DFT results

optB86b-vdW predicts that L21 InNi2Ti has an atomic volume of 14.0 Å3/atom.
r2SCANh gives tetragonal manganese germanium diarsenide (I-42d) a spin magnetic moment of Mn of 4.25 Bohr magnetons.
PBE+U gives triclinic Cu6La4MnS10 (P-1) a ΔE_f of -1.24 eV atom⁻¹.
vdW-DF2 gives L12-ordered CoPt3 an atomic volume of 16.3 Å3/atom. In experiments on CoPt3 (Pm-3m), the volume is 14.06 Å³/atom (diffraction).
hybrid DFT (HSE06) gives siderite (FeCO3) (R-3c) a spin magnetic moment of Fe of 3.50 Bohr magnetons. When it is measured, the ordered moment is 5 μB (calcite type, for Fe, neutron diffraction).
hybrid DFT (HSE06) predicts that CoB (Pnma) has a lattice constant a of 5.049 Å, a cell length b of 3.049 Å and a c of 3.854 Å. In the lab, it shows a = 5.25, b = 3.042, c = 3.956 Å (powder X-ray diffraction, on the paper's own axes).
B3LYP gives tetragonal Ga3Nb5 (I4/mcm) a ΔE_f of -0.36 eV atom⁻¹. In experiments on Ga3Nb5 (I4/mcm), the formation enthalpy is -212 kJ/mol, or -0.275 eV per atom (give or take 0.018, by direct synthesis calorimetry).
AM05 gives Cu3SbSe4 (I-42m) a ΔE_f of -0.15 eV atom⁻¹. In experiments on it, the formation enthalpy is -178.6 kJ/mol (powder, 298 K, EMF).
hybrid DFT (HSE06) gives beryllonite (NaBePO4) (P21/c) an atomic volume of 10.8 Å3/atom. Experimentally, it has a volume of 10.74 Å³/atom (diffraction).
r2SCANh gives body-centered cubic molybdenum a bulk modulus K of 285 GPa. Experiment gives it a bulk modulus of 272.5 GPa (298 K, isothermal).
revPBE gives rock salt calcium oxide (Fm-3m) (remark: of the electrons alone, at long wavelengths) an optical index n of 1.94 and an optical birefringence of 0.000. In experiments on CaO (Fm-3m), the refractive index is 1.84 (lime, average index).
vdW-DF3-opt2 predicts that Heusler GaMnRu2 (Fm-3m) has an atomic volume of 13.2 Å3/atom.
DFT (PBEsol) gives graphite (carbon) (P63/mmc) an atomic volume of 9.5 Å3/atom. As measured, C (P63/mmc) has a volume of 8.82 Å³/atom (diffraction).
revTPSS predicts that orthorhombic silver iodate (Pca21) (remark: it relaxed far from the starting structure) has a lattice constant a of 15.356 Å, a cell length b of 7.165 Å and a c of 5.694 Å. Measurements on it find a = 15.17, b = 7.265, c = 5.786 Å (diffraction, on the paper's own axes).
optB88-vdW predicts that 2H-MoSe2 (P63/mmc) has an elastic stiffness c33 of 46.0 GPa, an elastic stiffness c44 of 13.2 GPa and an elastic stiffness c66 of 62.6 GPa. When MoSe2 (P63/mmc) is measured, the C33 is 54.9 GPa (femtosecond pump-probe), the C44 is 17.75 GPa (Raman spectroscopy) and the C66 is 71 GPa (single crystal, micro-Brillouin light scattering).
r2SCAN+D3 gives α-yttrium a spin magnetic moment of Y of 0.41 Bohr magnetons.
PBE0 gives tetrahedrite Cu12S13Sb4 a lattice constant a of 10.390 Å. In experiments on it, a = 10.327 Å (tetrahedrite).
LC-ωPBE gives tetragonal O5S2Sm2Ti2 (I4/mmm) (on the r2SCAN structure) (remark: 4f levels left out) a calculated smallest direct band-gap energy E_g,dir of 6.88 eV. In experiments on it, the band gap is 2.0 eV.
PET-OMat (a learned potential that was trained on PBE), at its own relaxed structure and not DFT's gives cubic NiSc (Pm-3m) a ΔE_f of -0.50 eV atom⁻¹. Experimentally, NiSc (Pm-3m) has a formation enthalpy of -89.4 kJ/mol (powder, direct synthesis calorimetry).
HSE06 with spin-orbit coupling gives tetragonal BaCuFTe (P4/nmm) (on the r2SCAN structure) a calculated smallest direct band-gap energy E_g,dir of 1.72 eV. Experiment gives BaCuFTe (P4/nmm) a band gap of 2.3 eV (P4/nmm, 298 K, bulk).
DFT (PBEsol) predicts that Gd2O3 (Ia-3) has a magnetic moment of 0.00 μ_B/atom.
hybrid DFT (HSE06) gives cubic sodium iodide (Fm-3m) (on the r2SCAN+rVV10 structure) (remark: on the structure from r²SCAN+rVV10, of the electrons alone, at long wavelengths) an optical index n of 1.79 and an optical birefringence of 0.000. As measured, it has a refractive index of 1.85 (single crystal).
optB88-vdW predicts that chalcopyrite cadmium germanium arsenide has a lattice constant a of 6.038 Å and a c of 11.433 Å. Measurements on it find a = 5.942 Å (chalcopyrite, X-ray diffraction).
HSE06+D3 predicts that Na2In2GeSe6 (Cc) has a lattice constant a of 12.655 Å, a cell length b of 7.864 Å, a c of 12.659 Å and a unit cell parameter beta of 109.34 degrees.
BEEF-vdW gives Nb3Au (Pm-3n) a lattice constant a of 5.251 Å. When it is measured, a = 5.203 Å (A15, arc-melted, annealed in vacuum 1 week at 1400 C).
DFT-LDA predicts that rutile manganese(II) fluoride has a speed of sound for longitudinal waves of 5.85 km/s, a shear wave velocity of 2.54 km/s and a Debye characteristic temperature of 358 K. Experiment gives it a longitudinal speed of sound of 5.738 km/s (rutile, 298 K, isotropic Hill average from single-crystal elastic constants, resonance), a transverse speed of sound of 2.804 km/s (rutile, 298 K, isotropic Hill average from single-crystal elastic constants, resonance) and a Debye temperature of 397.6 K (rutile, 298 K, from elastic constants, from Hill average sound velocities at room temperature, resonance).
DFT (PBEsol) gives cubic iron(II,III) oxide a rigidity modulus μ of the isotropic aggregate of 56.0 GPa, a polycrystalline elastic modulus E of 152 GPa, an isotropic Poisson ratio ν of 0.362, an elastic stiffness c11 of 249 GPa, an elastic stiffness c12 of 151 GPa and an elastic stiffness c13 of 151 GPa. As measured, Fe3O4 (Fd-3m) has a shear modulus of 55.5 GPa (ultrasonic interferometry in a multi-anvil press), a Young's modulus of 230 GPa (cubic, polycrystal, 293 K, isotropic average from single-crystal data), a Poisson's ratio of 0.263 (cubic, polycrystal, 293 K, isotropic average from single-crystal data), a C11 of 273 GPa (magnetite, single crystal, 298 K) and a C12 of 104 GPa (magnetite, spinel, single crystal, 298 K).
hybrid DFT (HSE06) predicts that antifluorite potassium oxide (Fm-3m) has an atomic volume of 21.8 Å3/atom. Experiment gives it a volume of 22.22 Å³/atom (diffraction).
BEEF-vdW predicts that L10 platinum manganese has an atomic volume of 15.1 Å3/atom. In experiments on it, the volume is 14.66 Å³/atom (diffraction).
vdW-DF-cx gives RhPb (P6/mmm) a lattice constant a of 5.675 Å and a c of 4.457 Å. When it is measured, a = 5.678, c = 4.428 Å (diffraction).
BLYP gives tetragonal potassium superoxide an atomic volume of 18.3 Å3/atom. Experiment gives it a volume of 18.16 Å³/atom (diffraction).
DFT (r2SCAN) predicts that monoclinic chromium(II) sulfide has a lattice constant a of 3.812 Å, a cell length b of 5.896 Å, a c of 6.064 Å and a unit cell parameter beta of 100.96 degrees.